DFT results

Compound; Symmetry; Case; Functional; Remark; Result; experiment
monoclinic ordered Sn0.75Ge0.25O; #8; -; B3LYP; -; calculated smallest direct gap 2.980 eV; -
hexagonal TiCo6Ge6; #191; -; MACE-MPA-0 (machine-learned potential); -; formation enthalpy -0.30 eV atom⁻¹; -
h-BN; P63/mmc; -; r2SCAN+rVV10; doubtful: it includes the strain energy of another functional's geometry; formation enthalpy -1.45 eV atom⁻¹; formation enthalpy = -254.4 kJ/mol (hexagonal, 298 K)
trigonal LaAlO3; #164; -; AM05; -; electron band mass 0.44 m0; -
orthorhombic CrO3; #40; -1.5% uniaxial strain parallel to [001]; PBE+D3(BJ); -; average volume per atom 14.5 Å³/atom; unstrained CrO3 (Ama2): volume = 14.71 Å³/atom (diffraction)
corundum-type Rh2O3; -; +2% equibiaxial strain in (0001); r2SCAN+D3(BJ); -; "directional harmonic mean hole mass ⟨1/m_h*⟩⁻¹ 2.184 m0; elastic strain energy 8.677 meV per atom; mean in-plane stress (negative in compression) 6.681 GPa"; -
B2 NiMn; #221; -; SevenNet-l3i5 (machine-learned potential); -; compression modulus 168 GPa; -
orthorhombic NaCrSnO4; #74; -; PBE+U; -; formation enthalpy -2.19 eV atom⁻¹; -
hexagonal InCuSc2O4; #187; -; MACE-MPA-0 (machine-learned potential); -; "polycrystalline shear modulus in the Voigt-Reuss-Hill approximation 52.99 GPa; Hill Young's modulus E_H 140.2 GPa; single-crystal elastic constant C11 219.6 GPa; single-crystal elastic constant C12 73.67 GPa; single-crystal elastic constant C13 66.66 GPa; single-crystal elastic constant C33 359.1 GPa"; -
VSiC2; P3m1; -; PET-MAD-S 1.6 (machine-learned potential); -; lowest optical phonon frequency at Γ (imaginary shown as negative) 129.4 cm⁻¹; -
cubic RbCl; #221; -1% equibiaxial strain in (110); GLLB-SC; -; calculated smallest direct gap 9.519 eV; unstrained RbCl (rocksalt, Fm-3m): band gap = 8.2 eV (80 K, direct, Γ15(3/2)-Γ1 interband threshold, optical absorption)
smithsonite (ZnCO3); -; +1.6% equibiaxial strain in (0001); PBE0@PBE; -; calculated smallest direct gap 7.595 eV; -
monoclinic Mg4SSeTe2; #6; at 1.5 GPa; DFT (PBE); -; directional harmonic mean hole mass ⟨1/m_h*⟩⁻¹ 0.624 m0; -
orthorhombic ordered Mo0.75W0.25S2; #44; -; rev-vdW-DF2; -; formation enthalpy -1.02 eV atom⁻¹; -
tetragonal LuAlN2; #123; keeping the ScAlN2 lattice; DFT (PBE); -; "single-crystal elastic constant C33 580.8 GPa; single-crystal elastic constant C44 189.5 GPa"; -
CoPdCu; P-3m1; -1.5% biaxial strain in the (0001) plane; DFT (PBEsol); doubtful; (0001) out-of-plane strain 1.142 %; -
Bi5SbSeTe8; -; sheet, uniaxial strain of +1.5% parallel to the shortest primitive vector; r2SCAN meta-GGA; -; E_vac − E_CBM 4.48 eV; -
trigonal Cd2ZnS3; #156; -; Stillinger-Weber (force field); -; "polycrystalline shear modulus in the Voigt-Reuss-Hill approximation 40.11 GPa; Hill Young's modulus E_H 101.8 GPa; single-crystal elastic constant C11 133.5 GPa; single-crystal elastic constant C12 45.36 GPa; single-crystal elastic constant C13 42.74 GPa; single-crystal elastic constant C33 133.5 GPa"; -
WC-type MoN; -; -; SevenNet-0 (machine-learned potential); -; "single-crystal elastic constant C44 101.7 GPa; Poisson's ratio (Hill) 0.359; polycrystalline longitudinal sound velocity 7.235 km/s; transverse acoustic velocity v_T in polycrystalline form 3.396 km/s; elastic-constant Debye temperature T_D 523.7 K"; -
trigonal ZrVS4; #164; -; DFT (PBE); -; "mean density of states in a window of roughly ±0.4 eV centred on E_F 0.420 states/eV per atom; degree of spin polarisation around E_F 72.32 %; maximum site-projected spin moment 1.143 μ_B"; -
LiLaRu2O6; P4/mmm; at 20 GPa; HSE06 hybrid DFT; doubtful; magnetization M 0.40 μB/atom; -
orthorhombic Li2BiSbS4; #51; at 1 GPa; DFT (PBE); -; "length of lattice vector a 5.556 angstrom; cell length b 5.354 angstrom; lattice parameter c 11.14 angstrom; crystallographic density D_x 4.738 g/cm3; average nearest-neighbour interatomic distance 2.677 angstrom; distance from bismuth to the closest atom in its first coordination shell 2.677 angstrom"; -
monoclinic CoPtNi2Si4; #6; +2.4% equibiaxial strain in (001); GFN1-xTB (tight binding); doubtful: it relaxed to a cell whose proportions differ from the given one's by over 8%; "elastic strain energy 8.742 meV per atom; mean in-plane stress (negative in compression) 4.064 GPa"; -
monoclinic ordered TiSi0.5Ge0.5; #12; -; DFT (PBE); without LO-TO splitting; highest Γ-point phonon frequency 336 cm⁻¹; -